Computed values

| formula | symmetry | expt. | method | V/N [A^3/atom] |
|---|---|---|---|---|
| tetragonal La$_5$Al$_4$Br$_4$ (lanthanum aluminum bromide) | I4/mcm, no. 140 | volume = 26.61 Å³/atom (diffraction) | r2SCAN+rVV10 | 26.6 |
| monoclinic La$_2$SnO (lanthanum tin oxide) | P2$_1$/c, no. 14 | - | r²SCAN | 28.8 |
| rhombohedral Zn$_3$HgTeSe$_3$ | R3m, no. 160 | - | r2SCAN+rVV10 | 25.3 |
| tetragonal Cd$_3$Hg$_2$SeS$_4$ | I$\bar{4}$m2, no. 119 | - | r2SCAN+rVV10 | 25.9 |
| monoclinic Mg$_2$TmSbN$_4$ | P2/c, no. 13 | - | r2SCAN+rVV10 | 11.4 |
| hexagonal Ti$_2$Si (titanium silicide) | P6$_2$22, no. 180 | - | r²SCAN | 15.5 |
| Hf4Ir2Pd2Sn2SbAs | C2 | - | r²SCAN | 20.5 |
| monoclinic GeTe$_2$ (germanium ditelluride) | P2$_1$/c, no. 14 | - | r2SCAN+D4 | 34.8 |